{"formula": "hexagonal Ca3AlN3", "sg": "P63/m", "xc": "r²SCAN", "volume [A^3/atom]": 16}
{"formula": "orthorhombic CsLaTiO4", "sg": "Pnma", "xc": "r²SCAN", "volume [A^3/atom]": 17}
{"formula": "orthorhombic CaCu4Al", "sg": "Cmmm", "xc": "r²SCAN", "volume [A^3/atom]": 15}
{"formula": "RbPd2As2", "sg": "I4/mmm", "xc": "r²SCAN", "volume [A^3/atom]": 24}
{"formula": "trigonal Au3ScO6", "sg": "P-3m1", "xc": "r2SCAN+rVV10", "volume [A^3/atom]": 13}
{"formula": "triclinic PdInCl7", "sg": "P-1", "case": "NM calculation", "xc": "r2SCAN+rVV10", "volume [A^3/atom]": 25}
{"formula": "B1 cadmium(II) selenide", "xc": "r²SCAN", "volume [A^3/atom]": 23, "lab value": "CdSe (P63mc): volume = 28.05 Å³/atom (diffraction)"}
{"formula": "trigonal Au6In3Pb", "sg": "P-3m1", "xc": "r2SCAN+rVV10", "volume [A^3/atom]": 22}